First-principles data

Formula; Symmetry; Case; Theory; Remark; Result; observed
Zr4ScN4; I4/m; -; phonons alone in r2SCAN, at 300 K; -; "mean free path of electrons at 300 K in r2SCAN, with any correction for spin-orbit coupling 4.9 nm; phonon-limited resistivity at 300 K 35.73 μΩ cm"; -
chalcopyrite magnesium silicon arsenide; -; -; AMSET without the carriers' screening of phonons (r2SCAN's bands fitted to HSE06's, with spin-orbit coupling); -; "share of polar phonons in the pure crystal's scattering of holes at 600 K 92 %; ratio of the best axis's peak power factor with holes at 600 K by AMSET to the worst axis's at that doping 1.2; peak power factor with holes at 600 K by AMSET along the best axis 19.6 μW/(cm K²); conductivity with 10¹⁹ holes per cm³ at 600 K by AMSET 65 S/cm; mobility with 10¹⁹ holes per cm³ at 600 K by AMSET 40 cm²/(V s)"; -
RuNb8; I4/mmm; (2 1 1) facet; DFT (r2SCAN); -; surface energy 2.62 J/m²; -
SrO3; Aea2; -; hybrid DFT (HSE06); -; theoretical least direct gap 4.40 eV; -
Ta6SrO16; Cm; gap: own, wavelength: 589, thickness: 500; DFT (r2SCAN); -; "theoretical height of the onset of absorption above the band gap 0.78 eV; theoretical Kane energy of the transition across the least direct gap 0.02 eV; refractive index at 589 nm 2.20; birefringence at 589 nm 0.235"; -
CaHfGeO5; C2/c; -; DD-r2SCANH with spin-orbit coupling; -; theoretical band gap 7.06 eV; -
3R-Nb2CS2; -; -; DFT (r2SCAN); -; "root-mean-square Fermi velocity 5.58 10⁵ m/s; plasma frequency along a 4.62 eV; plasma frequency along b 4.62 eV; plasma frequency along c 1.86 eV; mean plasma frequency within the layers in r2SCAN 4.62 eV"; -
Fe2ZnPb3Ag6S12; I-4; (1 1 6) facet; DFT (r2SCAN); -; surface energy 0.34 J/m²; -
Hf3Si2; P4/mbm; -; DFT (r2SCAN); -; redness a* less yellowness b* -3.8; -
lithium hexatitanate (Li2Ti6O13); C2/m; -; hybrid DFT (HSE06); -; theoretical least direct gap 4.63 eV; band gap 3.52 eV (powder)
Cu2SiTe3; Imm2; -; DFT (r2SCAN); -; volume 26.0 Å³ per atom; -
Ru2Ca3O9; P-1; -; DFT (r2SCAN); -; "largest atomic moment 0.85 μB; magnetisation 0.00 T; lead of parallel spins over the best other order -21 meV per magnetic atom"; -
Sn2Pd2Mg; Pmmn; -; DFT (r2SCAN); -; volume 19.7 Å³ per atom; -
RhNbSi; Pnma; -; phonons alone in r2SCAN, at 300 K; -; "mean free path of electrons at 300 K in r2SCAN, with any correction for spin-orbit coupling 10.3 nm; phonon-limited resistivity at 300 K in r2SCAN, with any correction for spin-orbit coupling 51.85 μΩ cm"; -
Ti2ZnMgO6; R3; -; r2SCANh, of the electrons alone, at long wavelengths; -; "birefringence 0.228; refractive index 2.138"; -
Fe2WO6; Pbcn; -; derived from displacements and Berry phases for the dielectric response (r2SCAN+U); -; lowest polar vibration 39 cm⁻¹; -
MoZrN; P4/nmm; wavelength: 555, thickness: 200; DFT-PBEsol; -; "least plasma energy over polarisations 5.12 eV; ratio of the second-greatest to the greatest of the three principal plasma energies 1; reflectance at 555 nm 42 %; plasmonic quality −ε1/ε2 at 555 nm 0.00; lightness L* 72.4; redness a* 1"; -
Be4Te3Se; P-43m; temperature: 300, carriers: electrons, doping: 19; strained cells' stresses (r2SCAN+rVV10); -; longitudinal modulus, as AMSET was given it 126 GPa; -
PuSr3O6; R-3; -; r2SCAN with the gap of HSE06, with independent particles; -; "film's extinction coefficient k at 248 nm 0.35; film's refractive index n at 248 nm 2.18"; -
HfTe4; P4/mcc; -; optB86b-vdW; -; volume 30.8 Å³ per atom; -
OsTh3Se2; C2/m; -; DFT (r2SCAN); -; "density 10.47 g/cm³; energy above competing phases -25 meV/atom; cohesive energy 6.56 eV/atom; states at Fermi level 0.69 per eV per atom"; -
La6ZnSi2; Ama2; (100) surface; DFT (r2SCAN); -; surface energy 0.85 J/m²; -
high-temperature lanthanum borate; -; -; DFT (r2SCAN); -; magnetic moment 0.00 μB per atom; -
Mg2SnSe4; Pnma; -; G0W0 with the Wannier-Mott model (from r2SCAN); -; energy of the lowest direct exciton by G0W0 and the Bethe-Salpeter equation 2.84 eV; -
Ho2O2S; P-3m1; (01-11) surface; r2SCAN+rVV10; -; surface energy 1.04 J/m²; -
ZrSnSe4; P-3m1; temperature: 300; r2SCAN+rVV10; -; "lattice thermal conductivity in its best direction at 300 K by the Boltzmann equation in r2SCAN 9.89 W/(m K); mean lattice thermal conductivity with one isotope of each element at 300 K by the Boltzmann equation in r2SCAN 7.17 W/(m K); share of the heat-carrying phonons' scattering that is by four-phonon collisions at 300 K by the Boltzmann equation in r2SCAN 6.0 %; free path beyond which half of the heat is carried at 300 K by the Boltzmann equation in r2SCAN 39.6 nm; lattice thermal conductivity along a at 300 K by the Boltzmann equation in r2SCAN 9.89 W/(m K); lattice thermal conductivity along b at 300 K by the Boltzmann equation in r2SCAN 9.89 W/(m K)"; -
K4MnCl6; R-3c; -; DFT (r2SCAN); without scattering by spins; "lattice thermal conductivity along a at 300 K by the Boltzmann equation in r2SCAN 0.56 W/(m K); lattice thermal conductivity along b at 300 K by the Boltzmann equation in r2SCAN 0.56 W/(m K); lattice thermal conductivity along c at 300 K by the Boltzmann equation in r2SCAN 0.76 W/(m K); mean lattice thermal conductivity with one isotope of each element at 300 K by the Boltzmann equation in r2SCAN 0.63 W/(m K); lattice thermal conductivity in its best direction at 300 K by the Boltzmann equation in r2SCAN 0.76 W/(m K)"; -
In2Mg2Ba; I4/mmm; -; r2SCAN+rVV10; -; formation energy -0.42 eV per atom; -
Pd8Au2Ge; C2/m; -; DFT (r2SCAN); -; formation energy -0.18 eV per atom; -
Al2Sr2O5; Pbca; gap: HSE06, wavelength: 589, thickness: 500; r2SCAN with independent particles and HSE06's gap, at 589 nm; -; "refractive index at 589 nm, if that lies below the direct gap 1.73; birefringence at 589 nm, if that lies below the direct gap 0.019"; -
YNa2RbI6; C2; -; r2SCAN+rVV10; -; volume 40.8 Å³ per atom; -
CuPt2; Pnma; (0 0 1) facet; DFT (r2SCAN); -; surface energy 1.73 J/m²; -